DFT results

r2SCAN meta-GGA predicts that Cu substituting for Pd in Nb6VPd [I4/mmm] (1 in 4) has a ΔE_sub of 1.0 eV.

GGA-PBEsol predicts that a Re dopant on a Si site (Re_Si) in stishovite (silicon(IV) oxide) [P42/mnm] (1 of 16 replaced) has a calculated largest gap near EF of 2.084 eV and a calculated ε(lowest unoccupied) − ε(highest occupied) of 0.218 eV. Experiment gives undoped SiO2 (P42/mnm) an optical gap of 8.75 eV (single crystal, 290 K, optical absorption threshold).

HISS gives Mn3B2 (101) [P4/mbm] (6.4 Å thick film) a DOS within ~0.2 eV of EF of 0.231 states/eV per atom, a DOS spin polarization near EF of -2.43 % and a maximum local spin moment of 3.842 μB.

BEEF-vdW gives a Si dopant on an Al site (Si_Al) in AlCuNi2 [R-3m] (with 12.5% silicon) (remark: doubtful) a net spin magnetization integrated over the cell of 0.028 μB and a maximum local spin moment of 0.008 μB.

r2SCAN meta-GGA predicts that a neutral Sb-site vacancy (V_Sb) (5-fold site) in SnHf2Sb3 [P-4m2] (vs. pure elements, 24 atoms/cell) has an energy of formation of 2.5 eV.

HSE06 hybrid DFT predicts that disodium peroxide (NaO) [Immm] has a calculated E_gap of 3.9 eV.

r2SCAN meta-GGA gives Ga substituting for B in InAl2BP4 [C2] (1 in 6) a ΔE_sub of -2.3 eV.

r2SCAN meta-GGA gives Al4RhY2Ge2 (100) [I4/mmm] (6.2 Å thick film) a work function of 4.1 eV.